Computed values

Experiment gives unstrained CdO (Fm-3m) a volume of 12.95 Å³/atom (diffraction).
Q: What does r²SCAN+D3(BJ) give for monteponite (CdO) (uniaxial strain ε = -1.6% along [001])?
A: The average volume per atom is 13 Å³ per atom.

Q: What does PBEsol give for Sr4NiAu [P4/mmm]?
A: The E_f is -0.2 eV/atom.

In the lab, Ni3Ta (Pmmn) shows a volume of 12.22 Å³/atom (diffraction).
Task: estimate the r²SCAN-L result for Ni3Ta [#223].
Answer: average volume per atom 12 Å³ per atom

Task: estimate the PET-OMAD-S+D3(BJ) (machine-learned potential) result for AlGaMgSe3Te [#1].
Answer: E_f -0.7 eV/atom

Q: What does optB86b-vdW give for Al3YSc2N6 [#156]?
A: The calculated E_g^dir is 1.356 eV.

Q: What does HSE06 give for β-cristobalite SiO2 [#122] (ε = +3% along [100], all other strain components zero)?
A: The mean NN distance is 1.608 Å, the shortest O–neighbor distance in the first coordination shell is 1.606 Å and the first-shell O bond distance (max.) is 1.614 Å.

Q: What does rVV10 give for CaGe2Br6 [#166]?
A: The calculated E_g^dir is 2.168 eV.

Q: What does r²SCAN+D4 give for Sr4As2ClBr [#10] (-1% (100) biaxial strain)?
A: The calculated energy gap is 1.7 eV.

When HfGeO4 (I41/a) is measured, the volume is 10.34 Å³/atom (diffraction).
Task: estimate the r²SCAN+D3(BJ)-ATM result for HfGeO4 [#141].
Answer: average volume per atom 12 Å³ per atom

In experiments on unstrained PbBaO3 (C2/m), the volume is 15.47 Å³/atom (diffraction).
Q: What does PBEsol give for tetragonal perovskite PbBaO3 (-2% (100) biaxial strain)?
A: The average volume per atom is 15 Å³ per atom.

Q: What does PET-OMAD-S (machine-learned potential) give for Sb2O5 [#43] (+2% (001) biaxial strain)?
A: The strain energy is 2.837 meV atom⁻¹ and the mean in-plane stress (negative in compression) is 1.389 GPa.

Task: estimate the PBEsol result for Cs2KTlCl6 [Fm-3m].
Answer: calculated E_g^dir 2.503 eV

Task: estimate the r2SCAN result for TlRbS [#156].
Answer: cell length a 4.335 Å, c-axis length 6.364 Å, volumetric mass density 5.162 g/cc, mean NN distance 2.985 Å and average distance from Rb to its 3 nearest neighbors 3.200 Å

Task: estimate the PBEsol result for Ti2ZnGa [P4/mmm].
Answer: average volume per atom 15 Å³ per atom

Task: estimate the optB88-vdW result for AlN [F-43m] (+2% biaxial strain in the (001) plane, other dimensions held).
Answer: strain energy 10.85 meV atom⁻¹ and mean in-plane stress (negative in compression) 7.751 GPa

Task: estimate the PBEsol result for KRbCl2F2 [#63].
Answer: conduction-band effective mass 1.42 m_e

Q: What does PBEsol give for BeHgS2 [Cm] (+0.75% biaxial strain in the (001) plane)?
A: The strain energy is 0.696 meV atom⁻¹ and the mean in-plane stress (negative in compression) is 0.782 GPa.

Q: What does DD-RSH-CAM give for CuAuK2S2 [#12]?
A: The calculated energy gap is 3.5 eV.

Q: What does r²SCAN+D3(BJ) give for F [#87] (remark: doubtful: two programs disagree under rVV10)?
A: The average volume per atom is 16 Å³ per atom.

Q: What does SOGGA give for Ti2Te [#194]?
A: The average volume per atom is 19 Å³ per atom.

Task: estimate the SCAN+rVV10 result for Li2TiO3 [Cmmm].
Answer: conduction-band effective mass 0.93 m_e

Task: estimate the PBEsol+SOC result for Ag3Ni5 [#65].
Answer: mean density of states in a window of roughly ±0.2 eV centred on E_F 1.418 states/eV per atom, largest single-site spin moment (m_max) 0.508 μ_B and largest orbital moment magnitude on any atom 0.058 μ_B

Q: What does MACE-MPA-0 (machine-learned potential) give for Mo2GaC MAX phase [P63/mmc] (+1% biaxial strain in the (0001) plane) (remark: without LO-TO splitting)?
A: The maximum zone-center phonon frequency (no LO-TO splitting) is 380 cm-1.

Q: What does r2SCAN give for Zn2MgS3 [#36] (remark: without LO-TO splitting)?
A: The maximum zone-center phonon frequency (no LO-TO splitting) is 384 cm-1.

Q: What does r2SCAN give for PtV2 [#69]?
A: The average volume per atom is 14 Å³ per atom.

Experiment gives unstrained HgS (cinnabar, P3121) a highest zone-centre phonon of 347.6 cm⁻¹ (powder, Raman spectroscopy).
Task: estimate the HSE06+D3(BJ) result for cinnabar (HgS) [P3221] (+1.6% biaxial strain in the (11-20) plane, other dimensions held) (remark: without LO-TO splitting).
Answer: maximum zone-center phonon frequency (no LO-TO splitting) 354 cm-1

Q: What does PBEsol give for AlB3P4 [#8]?
A: The G_H is 100.7 GPa, the VRH-averaged elastic modulus E is 241.2 GPa, the Γ-point frequency of the computational cell's topmost phonon branch is 725.3 cm-1, the ΔH_mix relative to BP (P63mc) and AlP (P63mc) is 242.4 meV atom⁻¹, the isotropic Poisson ratio (VRH) is 0.198 and the empirically predicted hardness H_V is 15.20 GPa.

In experiments on unstrained AlCuTe2 (I-42d), the band gap is 2.06 eV (approximate).
Task: estimate the M11 result for AlCuTe2 [#122] (-1.6% (001) biaxial strain).
Answer: calculated E_g^dir 6.546 eV

Task: estimate the mBJ result for Ca3SrTe2S2 [#65] (+1.5% (001) biaxial strain).
Answer: calculated E_g^dir 2.479 eV

Q: What does r2SCAN give for AuSrSb [#187] (uniaxial strain ε = -1.6% along [11-20])?
A: The mean density of states in a window of roughly ±0.2 eV centred on E_F is 0.159 states/eV per atom, the strain energy is 2.462 meV atom⁻¹ and the uniaxial stress (tension positive) is -1.655 GPa.

Q: What does rVV10 give for W2SnSe5Te [Cm]?
A: The E_f is -0.2 eV/atom.

Task: estimate the GFN1-xTB (tight binding) result for InAl3P4 [I4/mmm].
Answer: average volume per atom 18 Å³ per atom